Calculated properties

Calculations on CaMg₃₄B₇₀ (#175) with r²SCAN yield a magnetic moment of 0.0 μB per atom.

With r²SCAN, we obtain for LaGd₅Al₆O₁₈ (#11) a shear modulus μ of 122 GPa and a Young's modulus E of 305 GPa.

Calculations on Sn(SO₄)F₂ (#14) with HSE yield a computed minimum direct energy gap of 5.97 eV.

With r²SCAN, we obtain for CoZr₂SnTe₂ (#115) a heat of formation of -0.6 eV per atom.

With r²SCAN, we obtain for LaScPd (Amm2) (no spin) a heat of formation of -0.5 eV per atom.

Calculations on ahrensite (iron orthosilicate) with HSE yield a largest local moment of 3.50 μB, a magnetisation μ0M of 0.00 T and a min(E_non-FM) − EFM of -6 meV per magnetic atom. In the lab, Fe2SiO4 (Pnma) shows an ordered moment of 4.4 μB (single crystal, for Fe, single-crystal neutron diffraction).

Calculations on tungsten disulfide (#194) with HSE06+D3 yield a heat of formation of -0.9 eV per atom. Experiment gives WS2 (P63/mmc) a formation enthalpy of -62 kcal/mol, or -0.896 eV/atom (298 K).

With r²SCAN, we obtain for CoZnB (Cmcm) a largest local moment of 0.83 μB, a magnetisation μ0M of 0.34 T, a magnitude of the spin polarization at the Fermi level of 19 % and a min(E_non-FM) − EFM of 32 meV per magnetic atom.